Crystal, Symmetry, Case, measured, Functional, Remark, Result
2H-molybdenum diselenide, -, -, "MoSe2 (monolayer, P63/mmc): highest zone-centre phonon 355.1 cm⁻¹ (monolayer, 4 K, near-resonant Raman)", r2SCAN+rVV10, without LO-TO splitting, highest Γ-point phonon frequency 355 cm-1
perovskite holmium scandate, -, -, volume 12.26 Å³/atom (diffraction), r2SCAN, -, volume 12 Å3/atom
BaCaI4, P2/c, -, -, the Bethe-Salpeter equation (on r2SCAN's bands), -, total oscillator strength f_tot of the first bright exciton 0.19 per nm³; ΔEST 58.3 meV; lowest singlet exciton binding energy from the Bethe–Salpeter equation 0.746 eV; first bright exciton energy above S1 0.000 meV
Rb2Zn3GaP4, C222, -, -, r2SCAN, -, ρph(300 K) along the best-conducting direction (r2SCAN) 34.28 μΩ·cm
BiSr3N, "Pm-3m, No. 221", temperature: 300, -, Boltzmann equation in r2SCAN+rVV10, -, "average κ_lat (r2SCAN+vdW, 300 K) 3.08 W/m·K; lattice thermal conductivity along the least conductive direction at room temperature (BTE, r2SCAN) 3.08 W/m·K; κL anisotropy (max/min) at room temperature from the r²SCAN phonon BTE 1.00; mean relative phonon linewidth at room temperature (BTE, r2SCAN) 3.0 %; wave-like tunneling fraction of the lattice thermal conductivity at room temperature from the Boltzmann transport equation with r2SCAN 7 %"
RhCaN, "P42/mmc, No. 131", -, -, isotropic Eliashberg theory in PBEsol, -, superconducting transition temperature from isotropic Eliashberg theory 2.3 K
BaAg2SiTe4, "I-42m, No. 121", temperature: 300, -, "PET-OMAD, anharmonic (SCPH), static frequency at 300 K (on a structure that the potential relaxed and DFT didn't)", -, "lowest static optical phonon frequency at Γ (SCPH, ML potential, 300 K) -15 cm-1"
Ni5Sr2Si3, "P21/m, No. 11", -, -, r2SCAN+rVV10, -, net magnetic moment μ 0.0 Bohr magnetons per atom
CaNa2Te2O8, "P2, No. 3", -, -, r2SCAN, -, density ρ 3.82 g cm⁻³; E_coh per atom 4.04 eV/atom
CuAl2-type NiTa2, -, -, -, r2SCAN, -, density ρ 15.06 g cm⁻³; decomposition energy (negative if stable) -60 meV atom⁻¹; E_coh per atom 7.11 eV/atom; N(EF) 0.85 per eV per atom
BaNH (barium imide), "I4mm, No. 107", -, -, HSE06, -, calculated electronic band gap 2.7 eV
MnCaAsH, "R-3m, No. 166", -, -, r2SCAN, or more, hole effective mass in the heaviest direction 50 mₑ